Computed values

Formula & Symmetry & Case & Method & Remark & Result & experiment \\
\hline
ZrV2O6H2 & P-3m1, no. 164 & sheet, 1 layer & PBEsol & - & computed direct gap E_g,dir 2.803 eV & - \\
Li3Cl2I & I4/mmm & (110) surface, 11.0 Å film & PET-OMAD-S (machine-learned potential) & - & surface energy 0.0 J/m² & - \\
rutile germanium(IV) oxide & - & - & rigid-ion Morse (force field) & - & volume 9 Å³ per atom & volume 9.20 Å³/atom (diffraction) \\
Hf2Zr2Se3S5 & - & sheet & HSE06@PBE & - & computed band-gap energy 1.7 eV & - \\
hafnium zirconate (HfZrO4) & P2_1/m, no. 11 & - & PBE & - & smallest interatomic separation 2.073 Å & - \\
ThFe4Al8 & C2/m & - & r2SCAN+rVV10 & - & density of electronic states g(E) within roughly 0.4 eV on either side of the Fermi level 0.512 states/eV per atom; spin polarisation near the Fermi level -36.01 %; maximum local spin moment 2.015 μB & ThFe4Al8 (I4/mmm): ordered moment 1 μB (powder, for Fe, 1.5 K, neutron diffraction) \\
CuNiCo4S8 & F-43m, no. 216 & - & MACE-MPA-0 (machine-learned potential) & - & ΔH_mix relative to CuCo2S4 (Fd-3m) and NiCo2S4 (Fd-3m) 8.750 meV atom⁻¹ & - \\
osbornite (titanium(III) nitride) & - & Mo_Ti, 1 in 16 & PBE & - & density of electronic states g(E) within roughly 0.4 eV on either side of the Fermi level 0.431 states/eV per atom & - \\
BiSbNb2Cl16 & C2 & - & r2SCAN+rVV10 & doubtful: it includes the strain energy of another functional's geometry & ΔH_mix relative to BiNbCl8 (P2) and SbNbCl8 (P2) 0.043 meV atom⁻¹ & - \\
In3Al2GaN6 & C2/m, no. 12 & - & PET-OMat-S (machine-learned potential) & - & B_0 189 GPa & - \\
rock-salt hafnium(IV) carbide & - & neutral V_C, 32-atom cell & LDA & - & density of electronic states g(E) within roughly 0.4 eV on either side of the Fermi level 0.190 states/eV per atom & - \\
CuSn4 & Ccce, no. 68 & - & PET-OMat-S (machine-learned potential) & - & B_0 45 GPa & - \\